boehmite (AlO(OH)) (Cmc2_1) | r2SCAN+rVV10 | average volume per atom: 7.9 Å³ per atom; vs measured: volume 8.16 Å³/atom (diffraction)
GeNb2O7 (P2/c) | r2SCAN | volumetric mass density: 4.91 g/cm³ | formation energy ΔE_cp relative to the most competing phases: 49 meV per atom | energy of cohesion: 6.18 eV atom⁻¹
CdZnV4O8 (I-4) | r2SCAN+U | magnetization M: 0.00 μ_B/atom
CsAgTe (Cmcm) | HSEsol | calculated direct band gap: 2.80 eV | volumetric mass density: 4.93 g/cm³ | formation energy ΔE_cp relative to the most competing phases: 79 meV per atom
LuScRuCu (P4/nmm) | r2SCAN | average volume per atom: 17.8 Å³ per atom
CsLiBi2S4 (Cmcm) | PBE | average volume per atom: 27.0 Å³ per atom
Ce3PbP (Pm-3m) | PBE | volumetric mass density: 7.02 g/cm³ | formation energy ΔE_cp relative to the most competing phases: 197 meV per atom | energy of cohesion: 4.54 eV atom⁻¹ | DOS(E_F): 2.77 per eV per atom
α-TeO2 (P4_12_12) | HSE06 | magnetization M: 0.00 μ_B/atom
Li4Ca3Si2N6 (P-1) | r2SCAN+U ΔSCF | Stokes shift of the Eu²⁺ emission: 0.28 eV | Eu(II) 5d level depth ΔE below the host CB edge: 1.02 eV
Ba8YNi (P-3m1) | r2SCAN | formation energy: -0.04 eV atom⁻¹
WOCl2 (P4_2/mnm) | r2SCAN+U | formation energy: -1.36 eV atom⁻¹; vs measured: WOCl2 (phase not stated): formation enthalpy -1.68 eV/atom (298 K)
KNbN2 (I-42d) | PBE | average volume per atom: 18.8 Å³ per atom
FeVTe3 (P2_1/m) | r2SCAN+rVV10 | largest local moment: 3.04 μB | μ_0M_s: 0.00 T | absolute value of the spin polarization at E_F: 0.0 %
Re2BeSi3 (C2) | r2SCAN | formation energy: -0.38 eV atom⁻¹
Fe2RhIr (Fm-3m) | r2SCAN | average volume per atom: 13.3 Å³ per atom
RaCu2ThSe4 (C2/m) | r2SCAN+rVV10 | average volume per atom: 26.7 Å³ per atom
Pa3Ge (Pm-3m) | r2SCAN | average volume per atom: 22.4 Å³ per atom
β-B2O3 (Cmc2_1) | r2SCAN0 | calculated direct band gap: 12.24 eV | volumetric mass density: 3.16 g/cm³ | formation energy ΔE_cp relative to the most competing phases: -1966 meV per atom; vs measured: density 3.11 g/cm³ (B2O3-II)
TlWCl6 (Cm) | r2SCAN | calculated direct band gap: 0.42 eV
Ti2Os4GaAs (P4/mmm) | r2SCAN | K_0: 267 GPa
CeAu2Sn (Fm-3m) | r2SCAN | magnetization M: 0.00 μ_B/atom
Rb3LiS2 (Ibam) | r2SCAN | volumetric mass density: 2.53 g/cm³ | formation energy ΔE_cp relative to the most competing phases: 109 meV per atom | energy of cohesion: 2.81 eV atom⁻¹
Ba2ScRuO6 (Fm-3m) | HSE06 | average volume per atom: 13.3 Å³ per atom
LiH6AsO6 (P3), gap: HSE06, wavelength: 589, thickness: 500 | an independent-particle absorption spectrum (r2SCAN+rVV10, shifted to HSE06's gap) | V-number: 73.5
Cs2RbCrF6 (Fm-3m) | r2SCAN | volumetric mass density: 4.46 g/cm³ | formation energy ΔE_cp relative to the most competing phases: -29 meV per atom | energy of cohesion: 4.24 eV atom⁻¹
LiLu3O5 (P-1) | r2SCAN | formation energy: -3.50 eV atom⁻¹
CrMnAs (P4/nmm) | r2SCAN | largest local moment: 3.94 μB | μ_0M_s: 0.00 T | energetic preference for ferromagnetism over the lowest-lying alternative ordering: -384.7 meV per magnetic atom; vs measured: ordered moment 3.14 μB (Cu2Sb type, for Mn, M(II) site, mainly Mn)
SrAs2O6 (P-31m) | G0W0 with the Bethe-Salpeter equation (from r2SCAN) | lowest direct excitonic transition energy from G₀W₀ and the Bethe–Salpeter equation: 6.01 eV | calculated exciton binding energy included in the optical gap: 0.85 eV
BaSr2Cl6 (P-3m1) | r2SCAN | formation energy: -2.88 eV atom⁻¹
Ba2AuN (Cmcm) | r2SCAN+rVV10 | magnetization M: 0.00 μ_B/atom
Cs4RhO4 (I4/m) | r2SCAN (remark: the crystal is unstable) | energy cost of O2 loss: 4.74 eV per molecule
K2VO2(AsO4) (Pmc2_1) | r2SCAN | magnetization M: 0.00 μ_B/atom